DFT results

- Sc₃Al in Pm-3m, #221: mBEEF volume 21.8 Å³/atom
- SrMg₃S₄ in Cmmm, #65: BEEF-vdW volume 20.5 Å³/atom
- ZnAsS₃ in C2/m, #12, (001) biaxial strain, ε = +1%: PET-MAD-S 1.6+D3(BJ) (machine-learned potential) volume 20.9 Å³/atom
- Sc2S2O6ClF in Pm: PBEsol volume 16.0 Å³/atom
- Mg₃WAs₃ in Cmcm, #63: PET-MAD-S 1.6 (machine-learned potential) volume 20.3 Å³/atom
- W₂RuNi in P4/mmm, #123: BEEF-vdW volume 14.3 Å³/atom
- CuAl2-type AgIn₂: HISS+SOC volume 22.4 Å³/atom; vs lab value: volume = 22.17 Å³/atom (diffraction)
- Rh3P2 in P-4m2: r2SCAN volume 13.9 Å³/atom
- In₂AlNP₂ in I-4m2, #119: PBEsol volume 20.1 Å³/atom
- GaAl₃P₃Sb in R3m, #160: HSE06 volume 22.5 Å³/atom
- MgZn4SeTe4 in R3m, at 4 GPa: WC volume 26.0 Å³/atom
- ZrNb₂Mo in Cmmm, #65: r2SCAN volume 18.5 Å³/atom
- LiAgTe in F-43m: rSCAN volume 24.0 Å³/atom
- Ba3Sr in Cmmm: HSE06 volume 64.4 Å³/atom
- HfTaAl4 in F-43m: r2SCAN volume 16.3 Å³/atom
- BaSnS₃ in R-3c, #167: PBEsol volume 24.8 Å³/atom
- Cu4MnSe4 in I-42m, at 16 GPa: r2SCAN volume 16.5 Å³/atom
- zircon-type scandium vanadate in I4₁/amd, #141, under 6 GPa pressure: PBEsol volume 11.3 Å³/atom; vs lab value: ScVO4 (I41/amd) at ambient pressure: volume = 11.79 Å³/atom (296 K, diffraction)
- SrCaPt₃Zn in R3m, #160, uniaxially strained by -0.75% along [1-100]: PBEsol volume 18.6 Å³/atom
- CaAu₂AgZn₂ in P-3m1, #164, (0001) biaxial strain, ε = -1%: r2SCAN volume 19.0 Å³/atom
- iodine trichloride in P-1, #2, under 6 GPa pressure: r2SCAN+D3(BJ) volume 23.8 Å³/atom; vs lab value: ICl3 (P-1) at ambient pressure: volume = 30.47 Å³/atom (diffraction)
- Ba₂Sr₂As₂O in I4/mmm, #139: MACE-MPA-0 (machine-learned potential) volume 30.3 Å³/atom
- nickel monoboride in Cmcm, #63, uniaxially strained by -3% along [010]: MACE-MPA-0 (machine-learned potential) volume 7.9 Å³/atom; vs lab value: unstrained NiB (Cmcm): volume = 8.02 Å³/atom (diffraction)
- Cd₃Zn₃S₅Te in P3m1, #156: SevenNet-0 (machine-learned potential) volume 24.4 Å³/atom
- TiPtAu in I4mm, #107: r2SCAN volume 16.3 Å³/atom
- CaMgS₂ in P4/mmm, #123, (001) biaxial strain, ε = +3.6%: PET-MAD-S 1.6 (machine-learned potential) volume 21.8 Å³/atom
- Mg₈SeSTe₆ in Pm, #6, uniaxially strained by -2% along [010]: r2SCAN volume 31.0 Å³/atom
- half-Heusler ScPtSb: PBEsol volume 21.0 Å³/atom
- Na2TaBiO6 in R3, at 8 GPa: PET-MAD-S 1.6 (machine-learned potential) volume 11.8 Å³/atom
- B2 CoGa in Pm-3m, +3% biaxial strain in the (111) plane: PBEsol volume 12.0 Å³/atom; vs lab value: unstrained CoGa (Pm-3m): volume = 11.92 Å³/atom (diffraction)
- ScNbAl4 in F-43m: r2SCANh volume 16.6 Å³/atom
- rhombohedral potassium niobate, (11-20) biaxial strain, ε = +2%: PBEsol volume 13.2 Å³/atom; vs lab value: unstrained KNbO3 (P4mm): volume = 12.98 Å³/atom (diffraction)